Computed values

| crystal | symmetry | case | method | remark | result | lab value |
|---|---|---|---|---|---|---|
| B3 AlAs | - | - | the Wannier-Mott model (on r²SCAN's masses and permittivity) | by the Wannier-Mott model | calculated exciton binding energy Eb accounted for in the optical band gap 0.02 eV | - |
| wurtsalt N₂ZnZr | - | - | r²SCANh | - | net spin moment 0.00 μB per atom | - |
| KTl(CN)4 | I41/a | - | r²SCAN+rVV10 | - | mean atomic volume 19.7 A^3/atom | volume 21.34 Å³/atom (295 K, diffraction) |
| N₃Sc₃Zr | No. 217 | - | r2SCAN | - | mean atomic volume 13.3 A^3/atom | - |
| PdSe₃₂Te₇ | No. 1 | - | HSE06 | - | calculated bandgap energy 0.87 eV | - |
| (102) Ni₂P₂Pr surface | No. 139 | no spin | r2SCAN | - | workfunction 4.03 eV | - |
| Y6Mg5Sn | Cmmm | (110) surface | r2SCAN | - | specific surface energy 1.11 J m⁻² | - |
| Bi4MgO8 | P-1 | - | r2SCAN | - | high-frequency dielectric constant ε∞ (r2SCAN) 6.47 | - |
| DyBi3O6 | R-3 | - | HSE06 | 4f levels left out | calculated Eg^dir 3.62 eV | - |
| (010) Ag₂Cs₂Te₄Zr surface | No. 21 | - | RPBE | relaxed again to a volume 9% larger than its try's | hydrogen adsorption energy calculated with the RPBE functional 1.44 eV | - |
| Gd3Pd5 | Cmcm | - | r²SCAN, for its lowest face | - | surface formation energy per unit area 1.18 J m⁻²; electron work function 3.57 eV | - |
| Ca₅F₂₂Zr₃ | No. 18 | - | r²SCAN+rVV10 | - | Wulff shape elongation 1.18; degree of flatness of the equilibrium particle shape 1.3; fraction of the Wulff shape covered by the predominant {hkl} family 29 %; Wulff-averaged surface energy 0.774 J m⁻²; E_form (5 nm NP) -4.150 eV/atom; sphericity of the Wulff shape 0.92 | - |